formula; symmetry; system; functional; remark; top optical phonon [cm-1]; observed
Ba3GeTe4; No. 221; -; RPBE; without LO-TO splitting; 113; -
cubic rubidium sulfide; -; -3% biaxial strain in the (001) plane; PBEsol; without LO-TO splitting; 167; -
WMo3Se8; P-6m2; +0.5% uniaxial strain along [1-100]; PBE+D3(BJ); without LO-TO splitting; 349; -
AgPb; No. 221; -; PBE; without LO-TO splitting; 72; -
cubic barium zirconate; -; at 4 GPa; LDA; without LO-TO splitting; 554; BaZrO3 (cubic perovskite, Pm-3m) at ambient pressure: highest zone-centre phonon 516 cm⁻¹ (single crystal, infrared reflectivity with Kramers-Kronig analysis)
NaCuHg; P-6m2; -; SevenNet-0 (machine-learned potential); without LO-TO splitting; 142; -
PbZnSeTe; No. 156; -; PBE; without LO-TO splitting; 210; -
copper antimony diselenide; No. 160; -; MACE-MPA-0 (machine-learned potential); without LO-TO splitting; 178; CuSbSe2 (Pnma): highest zone-centre phonon 223.1 cm⁻¹ (film, far-infrared FTIR)
α-lead dioxide; No. 60; +1% biaxial strain in the (100) plane; LDA; "doubtful: it relaxed to a cell whose proportions differ from the given one's by over 8%; without LO-TO splitting"; 591; unstrained PbO2 (P42/mnm): highest zone-centre phonon 653 cm⁻¹ (Raman)
Ti3InN; No. 221; -; PBEsol; without LO-TO splitting; 598; -
Ti4TeSe3; P-6m2; -; PBE; without LO-TO splitting; 255; -
As2Se3; C2/m; -; PET-OMat-S+D3(BJ) (machine-learned potential); without LO-TO splitting; 246; -
GeSi3; No. 160; at 0.5 GPa; Tersoff (force field); without LO-TO splitting; 522; Si0.75Ge0.25 (diamond-type random alloy, Fd-3m): highest zone-centre phonon 502 cm⁻¹ (film, 300 K, Raman scattering)
scandium aluminate; No. 12; -; MACE-MPA-0 (machine-learned potential); without LO-TO splitting; 742; -
Hf4AuCuAl6; No. 12; -; MACE-MPA-0 (machine-learned potential); without LO-TO splitting; 421; -
GeSiO4; Cmmm; +1.6% biaxial strain in the (001) plane, other dimensions held; PBE; without LO-TO splitting; 809; -